DFT results

- LiMgAlF6 (space group P312): PBE average electron effective mass 0.56 m₀
- AlN: GW (G₀W₀@PBEsol) theoretical lowest direct bandgap 5.764 eV [measured: band gap = 6.19 eV (7 K)]
- monoclinic Sc2Al3B3N8 (space group Pm, No. 6), under 8 GPa: r2SCAN theoretical energy gap 2.44 eV
- monoclinic YAlN2 (space group Cm, No. 8), in the InAlN2 lattice: PBE minimum optical phonon frequency ω_min at the Γ point (imaginary modes negative) 50.04 1/cm, relative permittivity εr (electronic contribution, averaged over directions) 6.384, directionally averaged long-wavelength refractive index 2.527
- monoclinic Sn2PbSiO8 (space group P2, No. 3): r2SCAN E_form -1.77 eV/atom
- orthorhombic SCl (space group Aea2, No. 41): HSE06@PBE theoretical energy gap 3.67 eV
- monoclinic Ga3Al3As5Sb (space group Cm, No. 8), (001) plane strained biaxially by +1%: mBJ orientationally averaged effective hole mass (harmonic average) 0.243 m₀
- MgO (space group Fm-3m), -1.6% uniaxial strain along [111]: GW (G₀W₀@PBE) theoretical lowest direct bandgap 7.671 eV [measured: unstrained MgO (rock salt, Fm-3m): band gap = 7.83 eV]
- monoclinic Na2VAlO4 (space group C2/m, No. 12), ferromagnetic: r2SCAN highest spin magnetic moment among all atomic sites 1.535 μ_B
- Fe5Co2MnNi2 (space group P4/mmm), -1% uniaxial strain along [100]: MEAM (force field) energy relative to the unstrained structure 0.196 meV/atom, uniaxial normal stress (compression negative) -0.542 GPa
- W2TeO9 (space group Imma), Imma order with 44% unlike pairs: r2SCAN theoretical energy gap 1.89 eV
- Cr4S3OBr4, sheet: PBE+U (remark: doubtful) IP 6.37 eV
- rhombohedral In2AlGaS6 (space group R3, No. 146): PBEsol E_form -0.68 eV/atom
- GeZrO4 (space group P-4m2): PBE (remark: doubtful) relative permittivity εr (electronic contribution, averaged over directions) 6.121, directionally averaged long-wavelength refractive index 2.474
- Heusler VCo2Si: PBE average volume per atom 11.5 A^3/atom
- hexagonal PdCo5 (space group P-6m2, No. 187): r2SCAN mean density of states in a window of roughly ±0.2 eV centred on EF 0.837 states/eV per atom, spin polarization around the Fermi energy -67.71 %, highest spin magnetic moment among all atomic sites 1.931 μ_B
- SrPbNb2O6 (space group P4/mmm), +3% biaxial strain in the (001) plane: SevenNet-l3i5 (machine-learned potential) energy relative to the unstrained structure 25.71 meV/atom, avg. in-plane stress (+ = tension) 9.513 GPa
- orthorhombic W2PtNi (space group Pmmm, No. 47): EAM (force field) average volume per atom 15.2 A^3/atom
- CrBiMoSb3 (space group Pm), +2.4% uniaxial strain along [100]: MACE-MPA-0 (machine-learned potential) energy relative to the unstrained structure 3.318 meV/atom, uniaxial normal stress (compression negative) 1.864 GPa
- TaNb3As2P2 (space group Cm), +2.25% biaxial strain in the (010) plane, other dimensions held: PBEsol average nearest-neighbor distance 2.580 angstrom, distance from niobium to the closest atom in its first coordination shell 2.560 angstrom, d_max from Nb to its first coordination shell 2.630 angstrom
- monoclinic W3Ge2Si4 (space group Cm, No. 8): PBE E_form -0.17 eV/atom
- trigonal LiCaAlF6 (space group P-31m, No. 162): PBE0@PBE theoretical energy gap 5.34 eV [measured: LiCaAlF6 (Li2ZrF6 type, P-31c): band gap = 12.65 eV]
- monoclinic Ga3AlN4 (space group Pm, No. 6), under 20 GPa: HSE06@PBE theoretical lowest direct bandgap 4.474 eV [measured: Ga3AlN4 (alloy, P63mc): band gap = 3.95 eV (film, 106 nm, 300 K, spectroscopic ellipsometry)]
- WZ AlAs: PBEsol average volume per atom 22.9 A^3/atom [measured: AlAs (F-43m): volume = 22.67 Å³/atom (diffraction)]
- trigonal Al2PAs (space group P3m1, No. 156): PBEsol orientationally averaged effective hole mass (harmonic average) 0.328 m₀
- tetragonal MnS (space group I-4m2, No. 119), (001) plane strained biaxially by -1%: r2SCAN+rVV10 highest spin magnetic moment among all atomic sites 4.235 μ_B [measured: unstrained MnS (α, Fm-3m): ordered moment = 5 μB (for Mn, 4.2 K)]
- hexagonal InNbC2 (space group P63mc, No. 186): PBEsol average electron effective mass 0.55 m₀
- Janus SnSSe (space group P3m1): PBE+D3(BJ) minimum optical phonon frequency ω_min at the Γ point (imaginary modes negative) 143.0 1/cm
- monoclinic Cs4P2S5 (space group Cm, No. 8): PET-OMat-S (machine-learned potential) minimum optical phonon frequency ω_min at the Γ point (imaginary modes negative) 14.35 1/cm
- trigonal YCd2Ge2 (space group P-3m1, No. 164): PET-MAD-S 1.6 (machine-learned potential) elastic stiffness coefficient c44 23.59 GPa, Poisson's ratio (Hill) 0.299, polycrystalline longitudinal elastic wave velocity vl 4.010 km/s, speed of sound (shear waves, polycrystal) 2.148 km/s, Debye temperature from elastic constants 250.4 K
- trigonal Sc3In2AlN6 (space group P3m1, No. 156): WC theoretical lowest direct bandgap 1.203 eV
- tetragonal RbYSn2O6 (space group I-42m, No. 121): PBEsol crystallographic density Dx 6.465 g/cm3, average nearest-neighbor distance 2.166 angstrom, cell parameter a 5.611 angstrom, lattice constant c 8.286 angstrom, average distance from the Rb site to its 12 nearest neighbors 2.889 angstrom